First-principles data

Crystal & Space group & Case & Method & Remark & Highest-frequency Γ mode without LO–TO splitting [1/cm] & observed \\
\hline
α-quartz SiO2 & P3221 & -3% uniaxial strain along [1-100] & GGA-PBEsol & without LO-TO splitting & 1139 & unstrained SiO2 (P3221): highest zone-centre phonon 1157 cm⁻¹ (1.5 K, infrared reflectivity fit) \\
SrFe2ZrO6 & P4/mmm & - & rigid-ion Morse (force field) & without LO-TO splitting & 885 & - \\